Calculated properties

Within GGA-PBEsol, hexagonal close-packed zirconium (at a pressure of 3 GPa) (remark: without LO-TO splitting) is found to have a maximum zone-center phonon frequency (no LO-TO splitting) of 175 cm⁻¹.

Within GGA-PBEsol, rocksalt lead monotelluride (space group #225) (remark: without LO-TO splitting) is found to have a maximum zone-center phonon frequency (no LO-TO splitting) of 45 cm⁻¹. Experimentally, it has a highest zone-centre phonon of 25.81 cm⁻¹ (rocksalt, single crystal, 100 K, inelastic neutron scattering).